First-principles data

monoclinic Co2LaNaO5 (No. 11) (spin-paired calculation) was studied in r²SCAN+U, where its atomic volume equals 11 Å3/atom.
rhombohedral Ag3As3I2Sr4 (No. 160) was studied in GGA-PBEsol, where its atomic volume equals 29 Å3/atom.
trigonal Ga3S3Si4 (No. 164) was studied in optB86b-vdW, where its atomic volume equals 21 Å3/atom.
Within r²SCAN, triclinic O10Si2SnSr2Zr (No. 2) is found to have an atomic volume of 13 Å3/atom.
monoclinic BeMg2Te4Zn (No. 7) was studied in r²SCAN+rVV10, where its atomic volume equals 29 Å3/atom.
Within r²SCAN, cubic FeGa4Ni24Si3 (No. 221) is found to have an atomic volume of 11 Å3/atom.
Within r²SCAN, orthorhombic Ge3Ir2Tb3 (No. 63) is found to have an atomic volume of 20 Å3/atom.
tetragonal AlCo2Nb2Sb (No. 122) was studied in r²SCAN, where its atomic volume equals 16 Å3/atom.
Within r²SCAN+rVV10, monoclinic Ce3EuGdRb7S12 (No. 3) is found to have an atomic volume of 29 Å3/atom.
Within r²SCAN, trigonal N18Na8Ta9 (No. 162) is found to have an atomic volume of 12 Å3/atom.
tetragonal In8PbSe20Zn6 (No. 82) was studied in r²SCAN, where its atomic volume equals 27 Å3/atom.
Within r²SCAN, monoclinic CoSbTe (No. 14) is found to have an atomic volume of 21 Å3/atom.
Within r²SCAN+U, Ca4VO5 (I4/m) is found to have an atomic volume of 13 Å3/atom.
orthorhombic CaCo3 (No. 63) was studied in r²SCAN, where its atomic volume equals 16 Å3/atom.
Within r²SCAN, hexagonal La3S7Ta (No. 186) is found to have an atomic volume of 25 Å3/atom.
rhombohedral Al7Fe35Ga2Si26 (No. 148) was studied in r²SCAN, where its atomic volume equals 10 Å3/atom.
Experimentally, Ca3In2O12Si3 (Ia-3d) has a volume of 11.74 Å³/atom (diffraction). cubic Ca3In2O12Si3 (No. 230) was studied in r²SCAN, where its atomic volume equals 12 Å3/atom.
Within r²SCAN, monoclinic CaN36Na9Zr24 (No. 3) is found to have an atomic volume of 13 Å3/atom.
Within r²SCAN, hexagonal In2N6W3 (No. 182) is found to have an atomic volume of 11 Å3/atom.
Within BEEF-vdW, orthorhombic NdNiSc (No. 62) is found to have an atomic volume of 23 Å3/atom.
cubic Co7Si4Ti4 (No. 227) was studied in r²SCAN, where its atomic volume equals 12 Å3/atom.
Within r²SCAN, YPd5Ag2Hg2 (Cmmm) is found to have an atomic volume of 18 Å3/atom.
Experiment gives ZnP2 (P43212) a volume of 19.99 Å³/atom (diffraction). Within r²SCAN+rVV10, tetragonal zinc diphosphide is found to have an atomic volume of 19 Å3/atom.
monoclinic Al3GeN5Zn (No. 4) was studied in HSE, where its atomic volume equals 11 Å3/atom.